Calculated properties

r²SCAN gives La3Tl2 in P4/mbm, No. 127 a volume of 34.1 Å³/atom. OFR2 predicts that Pt8AlSnGe6 in Pm has a volume of 16.5 Å³/atom. r²SCAN predicts that TiClF3 in I41/a, No. 88 has a volume of 21.0 Å³/atom. r²SCAN predicts that Dy2NiSn6 in Fm-3m, No. 225 has a volume of 24.6 Å³/atom. r²SCAN predicts that Ba3Hf5O13 in I-4m2, No. 119 has a volume of 14.3 Å³/atom. r²SCAN gives BaTiO3 in C2221 a volume of 13.7 Å³/atom. Measurements on BaTiO3 (R3m) find a volume of 12.84 Å³/atom (diffraction). HSEsol predicts that Mg11InSe8S4 in P1, No. 1 has a volume of 25.0 Å³/atom. r²SCAN predicts that Li2CdZn2SnS6 in P-4, No. 81 has a volume of 21.7 Å³/atom. r²SCAN+D4 gives orthorhombic SiS2 in Ibam, No. 72 a volume of 24.6 Å³/atom. Experimentally, it has a volume of 24.96 Å³/atom (diffraction). r²SCAN+rVV10 gives Tb2CdTe4 in Fd-3m a volume of 35.2 Å³/atom. r²SCAN predicts that GaMo3Se3 in P-3, No. 147 has a volume of 21.6 Å³/atom. r²SCAN predicts that BaSr3Ti2Ge2O12 in P4/mmm, No. 123 has a volume of 11.7 Å³/atom. r²SCAN+rVV10 predicts that La3AsSe3 in R3c, No. 161 has a volume of 26.7 Å³/atom. r²SCAN gives Ti4Cd2Zn2B7 in P-3m1, No. 164 a volume of 11.4 Å³/atom. B3LYP predicts that Sr13YCu27PdO28 in P1, No. 1 has a volume of 15.8 Å³/atom. r²SCAN gives Ti2CoAl3 in R-3m, No. 166 a volume of 14.8 Å³/atom. r²SCAN gives Tl6WO12 in R-3, No. 148 a volume of 13.7 Å³/atom. r²SCAN gives CuAl3O6 in Cm a volume of 9.6 Å³/atom. r²SCAN predicts that Zr2CN in I41/amd, No. 141 has a volume of 12.6 Å³/atom. r²SCAN predicts that NaLi2BO3 in Pmmn, No. 59 has a volume of 9.5 Å³/atom. Experiment gives NaLi2BO3 (P21/c) a volume of 9.78 Å³/atom (diffraction). r²SCAN predicts that YFe3Ge2 in P6/mmm, No. 191 has a volume of 15.4 Å³/atom. r²SCAN+rVV10 gives Si2As2O7 in P-1, No. 2 a volume of 16.0 Å³/atom. r²SCAN predicts that Sr3PdO4 in P2/m, No. 10 has a volume of 15.8 Å³/atom. r²SCAN predicts that Al2GeO4 in Ama2 has a volume of 13.8 Å³/atom.